We ran r²SCAN+U on Rb2YTiCl6 [P-3m1] and found that its average volume per atom is 29 A^3/atom. We ran r²SCAN on MnRuF₆ [R3̄] and found that its average volume per atom is 13 A^3/atom. We ran r²SCAN on FeGeF₆ [R3̄] and found that its average volume per atom is 12 A^3/atom. We ran r²SCAN on Ba₂YRuO₆ (barium yttrium ruthenium oxide) [Fm3̄m] and found that its average volume per atom is 15 A^3/atom. Experiment gives it a volume of 14.50 Å³/atom (diffraction). When Ta₅Ge₃ [I4/mcm] is calculated with r²SCAN, the average volume per atom is 16 A^3/atom. We ran HSEsol on SrZn₂N₂ [P3̄m1] and found that its average volume per atom is 13 A^3/atom. We ran PBE on LaMn₂Al₂B [P4/mmm] (NM calculation) and found that its average volume per atom is 16 A^3/atom. When VOBr [R-3m] is calculated with r²SCAN+rVV10, the average volume per atom is 16 A^3/atom. When VOBr (Pmmn) is measured, the volume is 17.92 Å³/atom (diffraction). We ran PBE on BaCaSe2 [R-3m] and found that its average volume per atom is 31 A^3/atom. When Li3Ni4Al3O10 [P2/m] is calculated with r²SCAN+U, the average volume per atom is 9 A^3/atom. When BeSi2P2 [I41/amd] is calculated with r²SCAN, the average volume per atom is 17 A^3/atom. We ran r²SCAN+rVV10 on LiNbO₃ (lithium metaniobate) [P2₁/m] and found that its average volume per atom is 12 A^3/atom. Experimentally, LiNbO3 (R3c) has a volume of 10.62 Å³/atom (293 K, diffraction). We ran r²SCAN+U on rutile zinc(II) fluoride [P4₂/mnm] (NM calculation) and found that its average volume per atom is 12 A^3/atom. In the lab, ZnF2 (P42/mnm) shows a volume of 11.56 Å³/atom (diffraction). We ran r²SCAN on Rh₅B₂ [C2/c] and found that its average volume per atom is 12 A^3/atom. We ran r²SCAN on MnNiCuSb [F-43m] and found that its average volume per atom is 14 A^3/atom. We ran r²SCAN on Lu₂O₂S (lutetium oxysulphide) [P6₃/mmc] and found that its average volume per atom is 15 A^3/atom. When Ta₃Co₂Si₂Te₂ [R3m] is calculated with r²SCAN+rVV10, the average volume per atom is 19 A^3/atom. We ran PBE on CaB₂O₄ (calcium metaborate) [C2/c] and found that its average volume per atom is 11 A^3/atom. Experiment gives CaB2O4 (Pccn) a volume of 10.35 Å³/atom (diffraction). When CdTe₂ [Pa3̄] is calculated with r²SCAN, the average volume per atom is 31 A^3/atom. When CsLi₂Bi [R3̄m] is calculated with r²SCAN, the average volume per atom is 34 A^3/atom. We ran r²SCAN+rVV10 on NaNiH₃ [Pm3̄m] and found that its average volume per atom is 8 A^3/atom. We ran HSE06 on Mn2OSe [P-4m2] and found that its average volume per atom is 18 A^3/atom. We ran PBE on TlZnF₃ [Pm3̄m] and found that its average volume per atom is 15 A^3/atom. We ran r²SCAN on CuScS2 [P1] and found that its average volume per atom is 18 A^3/atom. In the lab, CuScS2 (P3m1) shows a volume of 18.40 Å³/atom (diffraction).